First-principles data

SnV2O6 (C2/m); r2SCAN (remark: has imaginary modes; without LO-TO splitting); top optical phonon: 744 cm⁻¹
tetragonal germanium dioxide (I-42d, no. 122); r2SCAN (remark: without LO-TO splitting); top optical phonon: 937 cm⁻¹ [experimental value: GeO2 (rutile, P42/mnm): highest zone-centre phonon = 870 cm⁻¹ (single crystal, B2g, Raman)]
monoclinic vanadium oxytrifluoride (Pc, no. 7); r2SCAN+rVV10 (remark: without LO-TO splitting); top optical phonon: 1012 cm⁻¹
Heusler Ni₂ZrIn (Fm-3m, no. 225); r2SCAN (remark: without LO-TO splitting); top optical phonon: 202 cm⁻¹
MnGe2Te2F2 (P-4m2); r2SCAN (remark: has imaginary modes; without LO-TO splitting); top optical phonon: 266 cm⁻¹
orthorhombic tellurium dioxide (Pnma, no. 62); r2SCAN+rVV10 (remark: without LO-TO splitting); top optical phonon: 786 cm⁻¹ [experimental value: TeO2 (P43212): highest zone-centre phonon = 786 cm⁻¹ (single crystal, 85 K, Raman scattering)]
monoclinic PdGeO₄ (C2/m, no. 12); r2SCAN+rVV10 (remark: without LO-TO splitting); top optical phonon: 635 cm⁻¹
RbLiLa2Se4 (Cmcm); r2SCAN+rVV10 (remark: without LO-TO splitting); top optical phonon: 394 cm⁻¹
rhombohedral RbBS₂ (R-3c, no. 167); r2SCAN+rVV10 (remark: without LO-TO splitting); top optical phonon: 947 cm⁻¹
monoclinic Rb₂WCl₆ (C2/m, no. 12); r2SCAN+U+rVV10 (remark: without LO-TO splitting); top optical phonon: 347 cm⁻¹ [experimental value: Rb2WCl6 (Fm-3m): highest zone-centre phonon = 348 cm⁻¹ (powder, Raman)]
monoclinic Cr₄Zr₃NbF₂₄ (Pm, no. 6); r2SCAN+U (remark: has imaginary modes; without LO-TO splitting); top optical phonon: 644 cm⁻¹
Ca4SiP4 (P42/nmc); r2SCAN (remark: without LO-TO splitting); top optical phonon: 455 cm⁻¹
orthorhombic SrCaHf₂O₆ (Imm2, no. 44); r2SCAN (remark: without LO-TO splitting); top optical phonon: 816 cm⁻¹
monoclinic Co₂V₂O₅(SeO₃)₂ (P2₁/m, no. 11); r2SCAN+U (remark: without LO-TO splitting); top optical phonon: 973 cm⁻¹
orthorhombic BaCuF₄ (Cmc2₁, no. 36); r2SCAN (remark: without LO-TO splitting); top optical phonon: 541 cm⁻¹
orthorhombic LaNi₂AsN (Cmcm, no. 63); r2SCAN (remark: without LO-TO splitting); top optical phonon: 524 cm⁻¹
monoclinic MgCrF₅ (C2/c, no. 15); r2SCAN+U (remark: without LO-TO splitting); top optical phonon: 663 cm⁻¹
monoclinic SnSe₃ (P2₁/m, no. 11); r2SCAN+rVV10 (remark: without LO-TO splitting); top optical phonon: 335 cm⁻¹
MnP-type FeAs (Pnma); r2SCAN (remark: without LO-TO splitting); top optical phonon: 309 cm⁻¹
rhombohedral Sr₆BiFe(BO₃)₆ (R-3, no. 148); r2SCAN+U (remark: without LO-TO splitting); top optical phonon: 1322 cm⁻¹
rhombohedral CuAuF₆ (R-3, no. 148); r2SCAN (remark: without LO-TO splitting); top optical phonon: 517 cm⁻¹
tetragonal RbLaSi(CN₂)₄ (I-4, no. 82); r2SCAN (remark: without LO-TO splitting); top optical phonon: 2192 cm⁻¹
monoclinic Be₂Ge₂As₃P (C2, no. 5); r2SCAN (remark: without LO-TO splitting); top optical phonon: 570 cm⁻¹
hexagonal Na₃Ca₃AlP₄ (P6₃mc, no. 186); r2SCAN (remark: without LO-TO splitting); top optical phonon: 421 cm⁻¹
ZnScMo3O8 (Cc); r2SCAN+U (remark: without LO-TO splitting); top optical phonon: 737 cm⁻¹
monoclinic Rb₃BAs₂ (C2/c, no. 15); r2SCAN+rVV10 (remark: without LO-TO splitting); top optical phonon: 997 cm⁻¹
CrGeWO6 (P42nm); r2SCAN+U (remark: without LO-TO splitting); top optical phonon: 841 cm⁻¹
orthorhombic K₃WO(SH)S₃ (Pmn2₁, no. 31); r2SCAN+rVV10 (remark: without LO-TO splitting); top optical phonon: 2634 cm⁻¹
rhombohedral ordered Hg₀.₅Zn₀.₅Te (R3m, no. 160); r2SCAN+rVV10 (remark: without LO-TO splitting); top optical phonon: 175 cm⁻¹
monoclinic bismuth vanadate (C2, no. 5); r2SCAN (remark: without LO-TO splitting); top optical phonon: 861 cm⁻¹ [experimental value: BiVO4 (C2/c): highest zone-centre phonon = 820 cm⁻¹ (powder, symmetric V-O stretching, Raman-active modes only, Raman spectroscopy)]
rhombohedral Sr₄MgRe₂O₁₂ (R-3m, no. 166); r2SCAN (remark: has imaginary modes; without LO-TO splitting); top optical phonon: 870 cm⁻¹
Ti3Zn3O (Fd-3m); r2SCAN (remark: without LO-TO splitting); top optical phonon: 497 cm⁻¹